Crystal & Symmetry & Case & Method & Cell volume per atom [Å^3/atom] & measured \\
\hline
Sn$_2$Ge$_3$Si$_3$ & Pm & - & PET-OMAD-S (machine-learned potential) & 24 & - \\
β-silicon nitride & P6$_3$/m & under 6 GPa pressure & r2SCAN & 10 & Si3N4 (P63/m) at ambient pressure: volume = 10.39 Å³/atom (200 K, diffraction) \\
InAl$_2$As$_3$ & P3m1 & - & PET-OMAD-S (machine-learned potential) & 25 & - \\
TlTaO$_4$ & Cmc2$_1$ & biaxially strained by +0.8% in the (001) plane & PBE & 14 & - \\